Computed values

When orthorhombic tridymite (silica) [C2221, no. 20] (-2% (001) biaxial strain) is calculated with GGA-PBE, the lattice constant a is 4.933 Å, the lattice constant b is 8.724 Å, the lattice constant c is 8.419 Å, the density is 2.203 g/cm³, the mean distance to the nearest neighbour is 1.630 Å and the shortest distance from O to its first shell of neighbours is 1.625 Å. Measurements on SiO2 (C2221) find a = 5.034, b = 8.755, c = 8.212 Å (diffraction, on the paper's own axes). Measurements on unstrained SiO2 (α-tridymite, C2221) find a density of 2.26 g/cm³ (natural mineral).

When ordered Ge0.5Si0.5O2 [P21, no. 4] is calculated with GGA-PBE, the lattice constant a is 5.079 Å, the lattice constant b is 5.116 Å, the lattice constant c is 7.144 Å, the density is 2.947 g/cm³, the mean distance to the nearest neighbour is 1.673 Å and the β of the conventional cell is 90.28 °.

When ordered Sn0.25Si0.75O2 [R3m, no. 160] (at a pressure of 7.5 GPa) is calculated with LDA, the lattice constant a is 5.294 Å, the lattice constant c is 27.04 Å, the density is 2.512 g/cm³, the mean distance to the nearest neighbour is 1.600 Å, the shortest distance from O to its first shell of neighbours is 1.560 Å and the longest distance from O to its first shell of neighbours is 1.603 Å.

We ran GGA-PBE on RbO4I [F-43m, no. 216] and found that its lattice constant a is 8.548 Å, its density is 2.939 g/cm³ and its mean distance to the nearest neighbour is 2.118 Å. In experiments on RbO4I (tetragonal H0_4, I41/a), the density is 3.918 g/cm³.

We ran PBE+D3(BJ) on AlB3N2P2 [P3m1] (at 1 GPa) and found that its lattice constant a is 2.697 Å, its lattice constant c is 12.22 Å, its density is 3.224 g/cm³, its mean distance to the nearest neighbour is 1.730 Å, its shortest distance from B to its first shell of neighbours is 1.545 Å and its longest distance from B to its first shell of neighbours is 1.638 Å.

When Hf2PdH2 [I4/mmm, no. 139] is calculated with GGA-PBE, the lattice constant a is 3.206 Å, the lattice constant c is 12.27 Å, the density is 12.26 g/cm³, the mean distance to the nearest neighbour is 2.234 Å, the shortest distance from Hf to its first shell of neighbours is 2.078 Å and the longest distance from Hf to its first shell of neighbours is 2.078 Å.

When K2Na6Mn5O10 [Cm, no. 8] is calculated with PBE+U, the lattice constant a is 9.651 Å, the lattice constant b is 14.05 Å, the lattice constant c is 5.871 Å and the β of the conventional cell is 114.3 °.

When Hf2Nb2CrN5 [R3m] (-1.5% biaxial strain in the (0001) plane) is calculated with GGA-PBEsol, the lattice constant a is 3.064 Å, the lattice constant c is 37.82 Å, the density is 10.77 g/cm³, the mean distance to the nearest neighbour is 2.155 Å, the shortest distance from Hf to its first shell of neighbours is 2.182 Å and the longest distance from Hf to its first shell of neighbours is 2.193 Å.